Calculated properties

Cu$_{5}$Pd intermetallic in R32 by DFT-PBEsol => volume 12.0 Å³/atom
La$_{5}$Cu intermetallic in P4/mmm by BEEF-vdW => volume 33.2 Å³/atom
Na$_{4}$AuIBrCl in P2/m by MACE-MPA-0 (machine-learned potential) => volume 28.5 Å³/atom
ordered Sn$_{0.375}$Si$_{0.625}$ in R3m by MACE-MPA-0 (machine-learned potential) => volume 25.7 Å³/atom
potassium silver thallium oxide KAgTl$_{2}$O$_{2}$ in Cm by DFT (LDA) => volume 20.0 Å³/atom
Sr$_{2}$ZnO$_{2}$Br$_{2}$ in C2/m, -1% isotropic strain within the (100) plane by DFT (LDA) => volume 20.1 Å³/atom
TiAg$_{2}$ intermetallic in P6/mmm by rMS-RPBEl => volume 17.0 Å³/atom
SrCaAlGa intermetallic in F-43m by HSEsol => volume 26.8 Å³/atom
PtS$_{2}$Cl$_{6}$ in P-1, pressurized to 6 GPa by rVV10 => volume 20.9 Å³/atom
TaPt$_{2}$SSe$_{5}$ in P3m1, -0.8% isotropic strain within the (0001) plane by HSE06+D3(BJ) => volume 19.6 Å³/atom
B$_{2}$Al$_{2}$NAsP$_{2}$ in C2 by DFT-r2SCAN => volume 13.8 Å³/atom
cadmium mercury zinc sulfide Cd$_{2}$Hg$_{2}$ZnS$_{5}$ in R3m, +0.75% isotropic strain within the (0001) plane by DFT-r2SCAN => volume 24.6 Å³/atom
HfIr$_{2}$Ga intermetallic in I4/mmm by HSE12s => volume 15.5 Å³/atom
ordered CdS$_{0.5}$Se$_{0.5}$ in I4$_{1}$/amd by DFT (LDA) => volume 20.5 Å³/atom
indium aluminum gallium selenide In$_{2}$AlGaSe$_{4}$ in P1, -1.6% isotropic strain within the (001) plane by PET-MAD-S 1.6 (machine-learned potential) => volume 27.3 Å³/atom
Ag4TiS4 in I-42m by DFT-HSE06 => volume 22.5 Å³/atom
HfZrZnIn intermetallic in I4/mmm by rMS-RPBEl => volume 19.8 Å³/atom
CuGa$_{2}$AsSeS in C222$_{1}$ by LDA+U => volume 20.2 Å³/atom
NiAs-type NbS, +1% [1-100] uniaxial strain by DFT-HSE06 => volume 15.3 Å³/atom; vs lab value: unstrained NbS (P63/mmc): volume 15.42 Å³/atom (diffraction)
ordered CdS$_{0.25}$Se$_{0.75}$ in Pm, +1.6% isotropic strain within the (001) plane by Stillinger-Weber (force field) => volume 27.5 Å³/atom
defect chalcopyrite ZnGa2S4 in I-4 by DFT-r2SCAN => volume 20.9 Å³/atom
potassium gold antimonide K$_{5}$AuSb$_{2}$ in R-3m by DFT-r2SCAN => volume 36.8 Å³/atom
Ti$_{2}$Ru intermetallic in I4/mmm by PET-OMAD-S (machine-learned potential) => volume 14.8 Å³/atom
lithium strontium gold oxide LiSr$_{2}$AuO$_{4}$ in P4/mmm by DFT-r2SCAN => volume 14.0 Å³/atom